Calculated properties

- V₂HfC₂ (R-3m): r²SCAN+rVV10+SOC theoretical E_g 0.00 eV
- PbSbNO₂ (Ima2): HSE theoretical E_g 0.71 eV
- nickel metasilicate (NiSiO₃) (R-3), -1.5% uniaxial strain parallel to [0001]: SCAN theoretical E_g 2.90 eV
- Ga₂HgS₂Se₂ (C2), at 2 gigapascals: DD-RSH-CAM theoretical E_g 2.59 eV
- OsBa₂H₆ (Fm-3m): HSE theoretical E_g 3.11 eV
- LiNa₂O₃ (Cm): PBE0 theoretical E_g 4.37 eV
- silver indium diselenide (AgInSe₂) (R-3m), +0.75% uniaxial strain parallel to [1-100]: GGA-PBEsol theoretical E_g 0.00 eV; vs experimental value: unstrained AgInSe2 (I-42d): band gap = 1.18 eV
- ordered CaS₀.₂₅Se₀.₇₅ (Cmmm), ε_biax = -2.4% in the (001) plane: DD-RSH-CAM theoretical E_g 3.46 eV
- ordered Ga₀.₂₅Al₀.₇₅N (P-43m), ε_biax = -1.5% in the (111) plane: r²SCAN-L theoretical E_g 3.70 eV; vs experimental value: Ga0.25Al0.75N (alloy, wurtzite, P63mc): band gap = 5.25 eV (film, 300 K, deep-UV photoluminescence)
- ordered Ba₂Sn₀.₅Si₀.₅S₄ (Pm): HISS theoretical E_g 3.97 eV
- ordered Zr₀.₇₅Ti₀.₂₅S₂ (R-3m): HSE06+D3(BJ) theoretical E_g 1.28 eV
- Re₃Ti₅ (P4/mmm): LDA theoretical E_g 0.00 eV
- Mo₂NbSiC₄ (P3m1): BLYP theoretical E_g 0.00 eV
- ordered Ti₀.₇₅Zr₀.₂₅C (P-6m2): rVV10 theoretical E_g 0.00 eV
- ordered Sn₀.₂₅Ge₀.₁₂₅Si₀.₆₂₅ (P-42m): r²SCAN theoretical E_g 0.43 eV
- CuMgRbSe₂ (P2/c), in the unit cell of KMgCuSe₂: MS-B86bl theoretical E_g 2.61 eV
- Co₂Pt₅Ni (I4/mmm): HSE theoretical E_g 0.00 eV
- SnKH (Ama2), ε_biax = -2% in the (001) plane: LDA theoretical E_g 0.20 eV
- RhAgCaH₆ (F-43m), -1.5% uniaxial strain parallel to [001]: DD-r²SCANH theoretical E_g 3.87 eV
- MgZn4Se5 (I-4m2), -4.5% biaxial strain in the (001) plane, other dimensions held: r²SCAN theoretical E_g 2.40 eV
- Ga₄NPAs₂ (P-4m2): SCAN theoretical E_g 0.26 eV
- AgLuSrSe₃ (Cmcm): HLE16 theoretical E_g 2.45 eV
- B-type Sc2O3 (C2/m): HISS theoretical E_g 6.08 eV; vs experimental value: Sc2O3 (Ia-3): band gap = 6.0 eV (approximate)
- Zn₂HgCd₃Te₆ (Cm), ε_biax = +1% in the (100) plane: r²SCAN theoretical E_g 0.90 eV